formula  symmetry  case  experiment  functional  remark  result
CdIn<sub>2</sub>(001)  #12  15.2-Å-thick slab  -  GGA-PBEsol  -  electron work function 3.94 eV
Pb3Se2Te  C2/m  -  -  GGA-PBE  -  length of lattice vector a 7.752 Å; lattice constant b 13.44 Å; lattice parameter c 7.754 Å; density 7.916 g/cc; mean distance to the closest neighbouring atom 3.122 Å; β angle of the conventional unit cell 109.5 °
VOBr  Pmmn  sheet, 2 layers  -  LDA  -  DOS within ~0.2 eV of E<sub>F</sub> 0.853 states/eV per atom; spin polarization ratio near the Fermi energy 100 %; largest on-site spin moment 1.925 μ_B
CaF2-type NiSi<sub>2</sub>(111)  -  9.4-Å-thick slab  -  LDA  -  DOS within ~0.2 eV of E<sub>F</sub> 0.371 states/eV per atom
Au<sub>3</sub>Ag(010)  #12  5.7-Å-thick slab  -  GGA-PBEsol  -  DOS within ~0.2 eV of E<sub>F</sub> 0.362 states/eV per atom
Ga2TeSe  R3m  Sn substituting for Ga (next to 1 Ga and 3 Se), 1 in 14  -  SevenNet-0+D3(BJ) (machine-learned potential)  -  substitution energy 0.30 eV
K<sub>2</sub>Ag<sub>8</sub>Te<sub>3</sub>Se<sub>3</sub>  #25  La<sub>K</sub> (19-fold site), 1-in-4 replacement  -  GGA-PBEsol  -  DOS within ~0.4 eV of E<sub>F</sub> 0.223 states/eV per atom
clinocervantite (SbO<sub>2</sub>)  -  -  SbO2 (Pna21): band gap = 3.26 eV (powder, UV-vis absorption at room temperature)  GGA-PBEsol  -  theoretical E<sub>gap</sub> 2.22 eV
Mg<sub>7</sub>La  #123  neutral V<sub>Mg</sub> (site 2 of 4), 64-atom simulation cell, +2% equibiaxial strain parallel to (001)  -  GGA-PBEsol  -  average displacement of first-nearest-neighbor atoms away from the defect site 0.002 Å; maximum host-atom displacement 0.037 Å
BiSb3Se2Te4  -  neutral Se vacancy (next to 2 Bi and 4 Sb) in a sheet, 20-atom cell  -  HSE06@PBE  -  electron affinity 3.98 eV
Ta<sub>2</sub>Nb<sub>4</sub>AsP<sub>5</sub>  #8  neutral As<sub>i</sub>, pure-element reservoirs, 36-atom supercell  -  LAK  doubtful: it includes the strain energy of another functional's geometry  E<sub>f</sub> 5.60 eV
Y<sub>4</sub>CaCdSe<sub>8</sub>  #216  -  -  GGA-PBEsol  -  harmonic mean of the directional hole effective masses 0.492 m_0; G<sub>Hill</sub> 12.73 GPa; VRH-averaged elastic modulus E 35.43 GPa; highest Γ-point phonon frequency of the simulation cell 231.1 1/cm; ΔE<sub>mix</sub> vs. Fd-3m Y<sub>2</sub>CaSe<sub>4</sub> and Fd-3m Y<sub>2</sub>CdSe<sub>4</sub> 2.628 meV per atom
HfSn<sub>2</sub>SSe<sub>5</sub>  #8  2D sheet, layer number N = 1  -  rev-vdW-DF2  doubtful  electron affinity 5.75 eV
zinc-blende SiC  -  neutral V<sub>C</sub>, 54-atom simulation cell  -  GGA-PBE  doubtful: the moment doesn't fit the electron count, so bands are partly filled on this k-mesh  total spin moment per cell 0.664 μ_B; largest on-site spin moment 0.024 μ_B
CuAu-ordered InGaP2  P-4m2  -  In0.5Ga0.5P (alloy): band gap = 1.99 eV (13 K, direct)  PBE0@PBE  -  theoretical E<sub>gap</sub> 2.11 eV
SrPd2BiP  I4mm  (110) surface, 8.9 Å film  -  optB88-vdW  doubtful: the cells may differ in a second way, such as a distortion that only some of them made, so their differences needn't come from the stated change  electron work function 3.76 eV
LiHg<sub>3</sub>  #194  neutral H<sub>i</sub>, 24-atom simulation cell, +1.2% equibiaxial strain parallel to (0001)  -  GGA-PBEsol  -  DOS within ~0.4 eV of E<sub>F</sub> 0.280 states/eV per atom
TaSi<sub>4</sub>C<sub>5</sub>  #156  B<sub>C</sub> (site 3 of 5), 1-in-20 replacement  -  GGA-PBEsol  -  substitution energy 1.09 eV
normal spinel Zn2SnO4  Fd-3m  neutral Zn-on-Sn antisite, 28-atom cell  -  GGA-PBE  -  average displacement of first-nearest-neighbor atoms away from the defect site 0.016 Å; maximum host-atom displacement 0.050 Å
GaAlNP  #160  -  -  PET-MAD-S 1.6 (machine-learned potential)  -  average volume per atom 15.5 A^3/atom
MnFeCo  P3m1  (11-20) surface, 3.6 Å film  -  LDA  doubtful  surface energy 3.69 J m-2
In  I4/mmm  -  volume = 26.02 Å³/atom (diffraction)  RPBE  -  average volume per atom 28.2 A^3/atom
Sc<sub>3</sub>In<sub>2</sub>N<sub>5</sub>  #12  -  -  HSE  -  theoretical maximum gap around the Fermi energy 2.791 eV; theoretical energy separation between the highest filled and lowest empty states 2.791 eV
WSSe  #164  As<sub>S</sub>, at a (0001) biaxial strain of +1.5% (ordered structure's axes), site fraction 1/8  -  PBE+D3(BJ)  -  substitution energy 1.96 eV
InAlSn<sub>2</sub>O<sub>6</sub>  #146  neutral V<sub>In</sub>, pure-element reservoirs, 40-atom supercell  -  WC  doubtful: it includes the strain energy of another functional's geometry  E<sub>f</sub> 1.08 eV
MnAu<sub>2</sub>  #139  -  -  MACE-MPA-0 (machine-learned potential)  -  enthalpy of formation -0.14 eV per atom
BaH2  Pnma  (100) surface, 16.6 Å film  -  vdW-DF-cx  -  theoretical smallest valence-to-conduction band gap at the same k-point 3.232 eV
In<sub>2</sub>AlNSb<sub>2</sub>  #156  neutral V<sub>Al</sub>, pure-element reservoirs, 24-atom supercell  -  PET-OMat-S (machine-learned potential)  -  E<sub>f</sub> 2.81 eV
PbSi<sub>2</sub>N<sub>4</sub>  #122  Sb<sub>Pb</sub>, 1-in-4 replacement  -  LDA  doubtful  total spin moment per cell 0.189 μ_B; largest on-site spin moment 0.038 μ_B
CoFe(11-20)  #166  8.7-Å-thick slab  -  GGA-PBEsol  -  mean distance to the closest neighbouring atom 2.405 Å; slab thickness d between the centres of the outermost atoms 7.515 Å; shortest interatomic distance d<sub>min</sub> 2.331 Å
GaAl<sub>4</sub>As<sub>4</sub>P  #82  -  -  GGA-PBE  -  harmonic mean of the directional hole effective masses 0.238 m_0
β-Sn(110)  -  16.5-Å-thick slab  Sn (I41/amd): mean surface energy = 0.685 J/m² (solid-vapour, at the melting point)  MACE-MPA-0 (machine-learned potential)  -  surface energy 0.46 J m-2